Calculated properties

Ga₆PN₅ (P31m, No. 157)
functional: DFT (PBEsol)
low-frequency dielectric constant: 12.0

Al2PAs (R3m), on the lattice of Ga2PAs
functional: DFT (PBE)
low-frequency dielectric constant: 11.0

SnSiC2 (P-4m2), +0.5% biaxial strain in the (100) plane
functional: DFT (PBEsol)
low-frequency dielectric constant: 12.4

t-Se, +0.5% equibiaxial strain in (0001)
functional: PBE+D3(BJ)
remark: doubtful
low-frequency dielectric constant: 25.4
lab value: unstrained Se (hexagonal, P3121): static permittivity 8.5 (300 K)

MgZnO2 (P3m1), at 1.5 GPa
functional: DFT (PBEsol)
low-frequency dielectric constant: 7.5

zincblende GaN (F-43m, No. 216)
functional: DFT (PBEsol)
low-frequency dielectric constant: 10.5
lab value: static permittivity 9.4 (zincblende, 300 K)

KCdCO3F (P-6m2)
functional: r2SCAN meta-GGA
low-frequency dielectric constant: 9.9

HfBaN₂ (R3m, No. 160), -1.2% equibiaxial strain in (0001)
functional: DFT (PBEsol)
low-frequency dielectric constant: 12.5

TaAgO₃ (R-3c, No. 167), +1.5% axial strain in the [0001] direction
functional: DFT (PBEsol)
remark: doubtful
low-frequency dielectric constant: 273.3
lab value: unstrained TaAgO3 (R-3c): static permittivity 150 (powder, dielectric measurement at 1 MHz)

beta-Si₃N₄ (P6₃/m, No. 176)
functional: DFT (PBE)
low-frequency dielectric constant: 8.2
lab value: static permittivity 7.9 (ceramic, hot-pressed, at 10 GHz)

MgB₂HfO₆ (R-3, No. 148)
functional: DFT (PBEsol)
low-frequency dielectric constant: 11.6

ZnCdS₂ (P3m1, No. 156), -1% axial strain in the [0001] direction
functional: DFT (PBEsol)
low-frequency dielectric constant: 9.4

rhombohedral NbKO₃
functional: DFT-LDA
low-frequency dielectric constant: 73.0
lab value: NbKO3 (perovskite, Amm2): static permittivity 700 (298 K)

Zn₂SeS (P3m1, No. 156), -2% axial strain in the [11-20] direction
functional: r2SCAN+D3(BJ)-ATM
low-frequency dielectric constant: 8.7

rocksalt MgSe (Fm-3m, No. 225)
functional: r2SCAN meta-GGA
low-frequency dielectric constant: 17.1

LiBGeO₄ (I-4, No. 82)
functional: r2SCAN meta-GGA
low-frequency dielectric constant: 6.3
lab value: static permittivity 6.28 (polycrystal, 97% dense, Hakki-Coleman microwave resonator)

SiGe (P-6m2, No. 187), +1.6% equibiaxial strain in (0001)
functional: r2SCAN meta-GGA
remark: doubtful
low-frequency dielectric constant: 13.1

CaSe (Fm-3m, No. 225)
functional: DFT-LDA
low-frequency dielectric constant: 11.8
lab value: static permittivity 7.8

Cd₂SSe (R3m, No. 160)
functional: DFT (PBEsol)
remark: doubtful
low-frequency dielectric constant: 10.9

rutile-type ZrO₂, -2.25% equibiaxial strain in (001)
functional: DFT (PBEsol)
low-frequency dielectric constant: 35.2
lab value: unstrained ZrO2 (phase not stated): static permittivity 24

zincblende AlAs
functional: DFT (PBEsol)
low-frequency dielectric constant: 11.5
lab value: static permittivity 10.1 (zincblende, 300 K)

Ba2AlTaO6 (P4/mmm), +1% biaxial strain in the (001) plane
functional: DFT (PBEsol)
remark: doubtful
low-frequency dielectric constant: 48.0

ScGaN2 (P3m1), +2% biaxial strain in the (11-20) plane, other dimensions held
functional: DFT (PBE)
low-frequency dielectric constant: 14.0

Ti₂PbBaO₆ (I4mm, No. 107)
functional: DFT (PBE)
low-frequency dielectric constant: 39.5

GaAlN2 (P3m1), +2% biaxial strain in the (11-20) plane
functional: DFT (PBEsol)
low-frequency dielectric constant: 9.8

AgScBr₄ (P2/m, No. 10)
functional: PBE+D3(BJ)
low-frequency dielectric constant: 9.4

macedonite (TiPbO₃), -2% equibiaxial strain in (001)
functional: DFT (PBEsol)
remark: doubtful
low-frequency dielectric constant: 39.9
lab value: unstrained TiPbO3 (tetragonal perovskite, P4mm): static permittivity 200 (298 K)

Cs2ClBr (P4/mmm)
functional: DFT (PBE)
low-frequency dielectric constant: 10.2

rocksalt CdS
functional: DFT (PBE)
low-frequency dielectric constant: 38.0
lab value: CdS (hexagonal, P63mc): static permittivity 9.1 (298 K)

AlGa₃N₄ (P-43m, No. 215)
functional: DFT (PBEsol)
low-frequency dielectric constant: 9.9

MgNaP (P6₃mc, No. 186), (0001) plane strained biaxially by +2.25%, remaining dimensions unchanged
functional: DFT-LDA
remark: doubtful
low-frequency dielectric constant: 11.6

AlB₃P₄ (P-43m, No. 215), uniaxial ε_[111] = +1.5%, ε⊥ = 0
functional: DFT (PBEsol)
remark: doubtful
low-frequency dielectric constant: 10.5